Simulation summary

With Boltzmann equation in r²SCAN+rVV10, we obtain for PSe2 [P21] a fraction of the phonon thermal conductivity carried by interband tunneling at 300 K (r2SCAN BTE) of 8.00 %, a r2SCAN Boltzmann-transport lattice thermal conductivity anisotropy (highest/lowest direction) at 300 K of 1.83, a smallest eigenvalue of the κL tensor at 300 K (r2SCAN-BTE) of 0.67 W/mK, a mean relative phonon linewidth at 300 K (BTE, r2SCAN) of 1.50 % and a lattice thermal conductivity (κxx + κyy + κzz)/3 at 300 K (r2SCAN, BTE) of 0.90 W/mK.

Calculations on ilmenite-type magnesium titanium trioxide with r²SCAN, harmonic yield a maximum phonon wavenumber at the r2SCAN level of 815 cm^-1, a lowest r2SCAN vibrational frequency among modes that double the unit cell (negative for an imaginary mode) of 133 cm^-1, an edge wavenumber ratio ν_high/ν_low for the first gap in the r2SCAN lattice vibration spectrum (1 in the absence of a gap) of 1 and a CV per unit volume at 298 K (r²SCAN, harmonic) of 2.942 MJ/(m³·K).

With anisotropic Eliashberg theory in r²SCAN, we obtain for rocksalt scandium monosulphide an anisotropic Eliashberg Tc (r2SCAN) of 9.2 K. Measurements on it find a superconducting temperature of 4.8 K (by specific heat, on a polycrystal).

Calculations on RbK2Ag3As2 [R-3m] with strained cells' levels (r²SCAN, without spin-orbit coupling) yield a DP constant for holes of 1.5 eV.

Calculations on Ag2BeSnTe4 [I-42m] with r²SCAN+rVV10 (remark: without scattering by electrons) yield an aa component of the lattice thermal conductivity tensor at 300 K (BTE with r2SCAN force constants) of 2.19 W/mK, a lattice thermal conductivity along the b axis at 300 K (BTE, r2SCAN) of 2.19 W/mK, a lattice contribution to the c-axis thermal conductivity at 300 K from Boltzmann transport theory at the r2SCAN level of 1.49 W/mK, a r2SCAN-BTE orientationally averaged lattice thermal conductivity at 300 K in the isotopically pure limit of 1.97 W/mK and a largest eigenvalue of κ_lat (r2SCAN, phonon BTE, T = 300 K) of 2.19 W/mK.

With phonons alone in r²SCAN, at 300 K, we obtain for Zr6C5 [C2/m] an electron mean free path at 300 K of 11.2 nm and a resistivity due to phonon scattering at 300 K, calculated with the r2SCAN functional and any correction for spin-orbit interaction of 20.39 μΩ-cm.

With r²SCAN with the gap of HSE06, with independent particles, we obtain for BaBi2O4 [C2/m] (gap: own, wavelength: 532, pitch: 239, height: 266) a Re(ñ) of the film at 532 nm of 2.04 and an extinction coefficient κ of the film at a wavelength of 532 nm of 0.00.

Calculations on BaCu2V2O8 [I-42d] with r²SCAN+U yield a ρ of 4.92 g/cc and a formation energy with respect to competing phases of -4 meV per atom.

Calculations on HfTiW4 [F-43m] with a search for other structures (r²SCAN, from learned potentials' guesses) yield an energy of the lowest-lying other polymorph found by crystal structure prediction with respect to the given structure of 0.0 meV per atom.

Calculations on Sc3IrAl3Si2 [P-62m] with DFT (PBEsol) yield a ρ of 5.11 g/cc, a formation energy with respect to competing phases of -42 meV per atom and a Fermi-level density of states of 0.30 per eV per atom.

Calculations on Y3InTe2 [C2/m] with r²SCAN+rVV10 yield a modulus of elasticity in shear of 30 GPa and a modulus of elasticity of 77 GPa.

Calculations on CaGeTe2 [Pm] with r²SCAN+rVV10 yield a modulus of elasticity in shear of 19 GPa and a modulus of elasticity of 49 GPa.

With r2SCAN meta-GGA, we obtain for Bi2Se3 [R-3m] (remark: the doped crystal may be unstable) a r2SCAN λep at 0.05 e⁻/atom doping of 0.45, an ω_log (r2SCAN, electron doping of 0.05 e/atom) of 5.3 meV, a superconducting critical temperature Tc at an electron doping of 0.05 per atom (anisotropic theory, r2SCAN) of 0.3 K and a r2SCAN superconducting transition temperature at a doping of 0.05 electrons per atom of 0.3 K.

Calculations on ScMnSi [P-62m] with r2SCAN meta-GGA yield an enthalpy of formation of -0.67 eV per atom.

With r2SCAN meta-GGA, we obtain for MgCd2O3 [Cmcm] a ρ of 5.92 g/cc, a formation energy with respect to competing phases of 93 meV per atom and an atomization energy per atom of 3.79 eV per atom.

Calculations on ErBO3 [C2/c] with r²SCANh yield a low-frequency dielectric constant of 11.3.

Calculations on a Na7Cd2(20-23) slab [P-3m1] with r²SCAN+rVV10 yield a workfunction of 2.71 eV.

With r2SCAN meta-GGA, we obtain for the (114) surface of BeCdSn2P4 [I-4] (remark: may be polar) a surface formation energy of 0.83 J m⁻².

With Boltzmann equation in r²SCAN+U, with Cd's mass set to 200.6, we obtain for CuCdMn2O6 [C2/m] (temperature: 300, mass of: Cd, mass: 200.6) (remark: without scattering by spins) a r2SCAN+U phonon thermal conductivity in the b direction at 300 K from the Boltzmann transport equation with one element's atomic mass changed of 9.12 W/mK and a κL along c at 300 K (r2SCAN+U BTE, modified mass for one element) of 5.78 W/mK.

Calculations on Sn3SbTe2 [Pnma] with r2SCAN meta-GGA yield a ρ of 6.54 g/cc, a formation energy with respect to competing phases of 34 meV per atom, an atomization energy per atom of 2.96 eV per atom and a Fermi-level density of states of 0.35 per eV per atom.

Calculations on SrSeO4 (strontium selenate) [P21/c] with HSE06+D3 yield a calculated smallest direct band-gap energy Eg,dir of 6.20 eV, a ρ of 4.49 g/cc and a formation energy with respect to competing phases of -135 meV per atom. In the lab, it shows a density of 4.23 g/cm³ (monoclinic).

With ensemble Monte Carlo (on r²SCAN's valleys corrected by HSE06, with an input set by hand), we obtain for Ca2SnO4 (dicalcium stannate) [Pbam] (bands: hse06, direction: fastest, kelvin: 300, field: 300, length: 50, mass: 0.4) (remark: with an input chosen by hand) a maximum electron drift velocity of 1.91 10⁷ cm/s, an electric field to reach 90% of the maximum electron drift velocity of 580 kV/cm, an electron peak-velocity field of 790 kV/cm, a (v_peak − vd(2E_peak))/v_peak for electrons of 24 %, an electron drift velocity at 300 kV/cm of 1.23 10⁷ cm/s and an ensemble-averaged electron energy at a field strength of 300 kV/cm of 0.071 eV.

Calculations on SiSe (silicon monoselenide) [Cmc21] with optB86b-vdW yield an enthalpy of formation of -0.26 eV per atom.

With r²SCAN+rVV10, we obtain for tetragonal silver gallium disulfide a largest eigenvalue of κ_lat (r2SCAN, phonon BTE, T = 300 K) of 0.98 W/mK.